rhombohedral lanthanum ferrite, -1% [0001] uniaxial strain by PET-OMat-S (machine-learned potential) -> volume per atom 12.4 Å3/atom [experimental value: unstrained LaFeO3 (Pnma): volume 12.11 Å³/atom (diffraction)]
Al<sub>5</sub>P<sub>2</sub>Sb<sub>3</sub> [I-4m2] by optB86b-vdW -> computed band gap 0.72 eV
Ge4Si3C [P3m1] by GFN1-xTB (tight binding) -> frequency of the lowest Γ-point optical mode (negative values denote imaginary frequencies) 47.72 cm⁻¹
YAl2ScO6 [P1] by optB88-vdW (remark: doubtful: it includes the strain energy of another functional's geometry) -> formation energy -3.47 eV per atom
MgLa2VO6 [R-3] by PBEsol+SOC -> computed band gap 0.00 eV
CsRbOsO<sub>2</sub>F<sub>4</sub> [Cm], under biaxial strain of -1.5% in the (001) plane by DFT (PBEsol) (remark: doubtful) -> relative permittivity ε<sub>r</sub> (electronic contribution, averaged over directions) 2.737, orientationally averaged refractive index in the long-wavelength limit 1.654
thorium osmium hydride ThOsH<sub>6</sub> [R-3m] by DFT (PBEsol) -> volume per atom 8.3 Å3/atom
Rb6Cl2IBr3 [C2] by MACE-MPA-0 (machine-learned potential) -> Hill-averaged shear modulus G<sub>H</sub> 6.34 GPa, isotropic Young's modulus in the Voigt–Reuss–Hill (VRH) scheme 16.21 GPa, highest Γ-point phonon frequency of the simulation cell 111.7 cm⁻¹, mixing energy relative to Rb<sub>3</sub>ClBr<sub>2</sub> and Rb<sub>3</sub>ClI<sub>2</sub> in the Immm structure 2.348 meV per atom, VRH Poisson's ratio 0.278, longitudinal wave speed c<sub>L</sub> in a polycrystal 2.572 km/s
K<sub>2</sub>MgSiS<sub>4</sub> [I-42m] by r2SCAN+D3(BJ)-ATM+SOC -> formation energy -1.44 eV per atom
InGa<sub>2</sub>NAs<sub>2</sub> [Imm2] by DFT (PBEsol) -> density of states within about 0.2 eV of the Fermi energy 0.092 states/eV per atom, Hill-averaged shear modulus G<sub>H</sub> 40.10 GPa, isotropic Young's modulus in the Voigt–Reuss–Hill (VRH) scheme 103.8 GPa, VRH Poisson's ratio 0.294, Vickers hardness (empirical model) 6.055 GPa, longitudinal wave speed c<sub>L</sub> in a polycrystal 4.861 km/s
barium zirconate (BaZrO<sub>3</sub>) [R-3c] by DFT (PBEsol) -> computed band gap 3.28 eV [experimental value: BaZrO3 (perovskite, Pm-3m): band gap 5.0 eV (powder, optical spectroscopy)]
AuCu2Ag [Pmmm] by MN15-L -> average v<sub>F</sub> 11.28 10⁵ m/s
gamma-TiAl [P4/mmm] by GW (G0W0@PBE) -> density of states within about 0.2 eV of the Fermi energy 0.852 states/eV per atom, average v<sub>F</sub> 4.022 10⁵ m/s
zinc-blende aluminum phosphide [F-43m], (111) in-plane biaxial strain of +3%, no out-of-plane cell relaxation by PET-OMAD-S (machine-learned potential) -> elastic strain energy 22.04 meV per atom, average of the two in-plane principal stresses (tension taken as positive) 5.404 GPa
LaLuCo2Si2 [Imma], +2.4% uniaxial strain along [100], other dimensions held by PET-OMat-S (machine-learned potential) (remark: doubtful: it relaxed to a cell whose proportions differ from the given one's by over 8%) -> frequency of the lowest Γ-point optical mode (negative values denote imaginary frequencies) 81.62 cm⁻¹
Sn2Si3C3 [Pm], -0.5% biaxial strain in the (100) plane by HSE06 hybrid DFT -> computed band gap 0.00 eV
strontium cadmium iodide Sr<sub>2</sub>CdI<sub>6</sub> [C2/m] by rVV10 (remark: without LO-TO splitting) -> highest-frequency Γ mode without LO–TO splitting 147 cm⁻¹
Nb [R-3m] by HSE06 hybrid DFT -> volume per atom 17.9 Å3/atom [experimental value: Nb (Im-3m): volume 18.07 Å³/atom (diffraction)]
zirconium titanium hafnium oxide ZrTiHf<sub>2</sub>O<sub>8</sub> [Immm], fixed ZrTiGe<sub>2</sub>O<sub>8</sub> cell by TASK -> computed lowest direct band-gap energy E<sub>dir</sub> 4.088 eV
Ca2Rh3Li [R-3m] by DFT (PBEsol) -> frequency of the lowest Γ-point optical mode (negative values denote imaginary frequencies) 90.30 cm⁻¹
TiPtSSe<sub>3</sub> [P3m1] by BEEF-vdW (remark: doubtful: it relaxed to a cell whose proportions differ from the given one's by over 8%) -> density of states within about 0.2 eV of the Fermi energy 0.159 states/eV per atom
molybdenum indium gallium oxide Mo<sub>2</sub>InGaO<sub>8</sub> [Imm2] by r2SCAN meta-GGA -> volume per atom 11.3 Å3/atom
zinc tin phosphide (ZnSnP<sub>2</sub>) [P-4m2], at 2 GPa by v2-sregTM -> computed band gap 0.86 eV [experimental value: ZnSnP2 (I-42d) at ambient pressure: band gap 1.45 eV (298 K)]
magnesium cadmium selenide MgCd<sub>4</sub>Se<sub>5</sub> [R3m], under biaxial strain of +2.4% in the (0001) plane by HSE06 hybrid DFT -> a 4.423 Å, c-axis lattice parameter 51.82 Å, crystallographic density D<sub>x</sub> 4.929 g/cm^3, avg. NN distance r<sub>NN</sub> 2.648 Å, minimum distance from Se to its nearest neighbors 2.580 Å, largest Se–ligand distance in the first coordination shell 2.687 Å
titanium tin carbide TiSn<sub>2</sub>C<sub>3</sub> [P6<sub>3</sub>mc] by PET-MAD-S 1.6+D3(BJ) (machine-learned potential) -> formation energy 0.40 eV per atom
gallium nitride (GaN) [Cmc2<sub>1</sub>] by PET-OMAD-S (machine-learned potential) -> C<sub>44</sub> 87.42 GPa, VRH Poisson's ratio 0.263, longitudinal wave speed c<sub>L</sub> in a polycrystal 7.225 km/s, polycrystalline transverse sound velocity 4.096 km/s, θ<sub>D</sub>^el 602.8 K [experimental value: GaN (P63mc): Poisson's ratio 0.23 (biaxial strain, survey of literature data, x-ray lattice strain), longitudinal speed of sound 7.799 km/s (single crystal, average of measured single-crystal elastic constants), transverse speed of sound 4.44 km/s (from the single-crystal elastic constants); GaN (wurtzite, P63mc): Debye temperature 600 K]
indium titanium carbide InTi<sub>2</sub>C [R3m] by r2SCAN meta-GGA -> volume per atom 15.0 Å3/atom
Cd<sub>2</sub>Mn<sub>2</sub>SeTe<sub>3</sub> [P3m1], fixed Cd<sub>2</sub>Zn<sub>2</sub>SeTe<sub>3</sub> cell by HSE03 -> computed band gap 1.28 eV
scandium indium sulfide Sc<sub>2</sub>In<sub>2</sub>S [R-3m] by AM05 -> density of states within about 0.2 eV of the Fermi energy 0.644 states/eV per atom
iridium platinum germanide IrPtGe [F-43m] by DFT (PBEsol) -> frequency of the lowest Γ-point optical mode (negative values denote imaginary frequencies) 165.5 cm⁻¹
HfTiTa4 [F-43m] by HSE06 hybrid DFT -> computed band gap 0.00 eV
VMo<sub>2</sub>Mn intermetallic [F-43m] by MACE-MPA-0 (machine-learned potential) (remark: without LO-TO splitting) -> highest-frequency Γ mode without LO–TO splitting 240 cm⁻¹